How well do first-principles methods describe PtBiSe (P213)?

Lattice constant a
- calculated, DFT-PBEsol: 6.447 Å
- calculated, DFT (r2SCAN): 6.505 Å
- measured: 6.42 Å